Simulation summary

Crystal  Space group  System  lab value  Method  Remark  Result
trigonal GaAl2F9  P-3m1  -  -  PBE  doubtful  directionally averaged hole effective mass (harmonic mean) 2.381 m0
tetragonal IrCoAl2  P4/mmm  +2% uniaxial deformation along [110], cell otherwise fixed  -  MACE-MPA-0 (machine-learned potential)  -  strain energy E_s 5.737 meV per atom; σ_uniaxial (tensile > 0) 7.020 GPa
alpha-cristobalite germanium oxide  -  +0.8% equibiaxial strain in (110)  unstrained GeO2 (P42/mnm): volume = 9.23 Å³/atom (diffraction)  PBEsol  -  V/N 15.0 Å³ per atom
rhombohedral ZrSi6C7  R3m  -  -  B3LYP  -  calculated E_g^dir 2.068 eV
orthorhombic B2NSb  Amm2  -  -  LDA  doubtful: it includes the strain energy of another functional's geometry  ΔH_f 0.51 eV per atom
Ni5Ga2P  Pbam  -  -  PBE  -  net magnetization 0.00 μ_B/atom
EuNi3Al9  R32  -  -  PBE+U  -  maximum spin magnetic moment on a single atom 6.680 μ_B
tetragonal ordered Zn0.5Cd0.5Te  P-4m2  pressurized to 1.5 GPa  -  r2SCAN  -  relative volume change -3.079 %
wurtzite beryllium monosulfide  P63mc  -  -  PBE  -  V/N 14.5 Å³ per atom
trigonal Co2OTe  P3m1  +3.6% strain applied along the [11-20] axis  -  PET-OMat-S (machine-learned potential)  doubtful: it relaxed to a cell whose proportions differ from the given one's by over 8%  strain energy E_s 2.653 meV per atom; σ_uniaxial (tensile > 0) 1.363 GPa
trigonal CdHgPCl  P3m1  -  -  PBE  -  calculated electronic band gap 0.00 eV
beta-zirconium nitride iodide  -  -1.5% equibiaxial strain in (0001)  -  PBE+D3(BJ)  -  conduction-band effective mass 0.86 m0
triclinic HfZrSi2O8  P1  -  -  r2SCAN0  -  calculated electronic band gap 7.36 eV
trigonal VMoN2  P-3m1  -  -  vdW-DF-cx  doubtful: it includes the strain energy of another functional's geometry  ΔH_f -1.00 eV per atom
rhombohedral lithium aluminum disulfide (LiAlS2)  R3m  -  -  PET-OMat-S (machine-learned potential)  -  V/N 20.1 Å³ per atom
tetragonal elemental iron (Fe)  I4/mmm  -0.8% strain applied along the [100] axis  unstrained Fe (Im-3m): band gap = 0 eV (a metal, no gap)  LDA  -  calculated electronic band gap 0.00 eV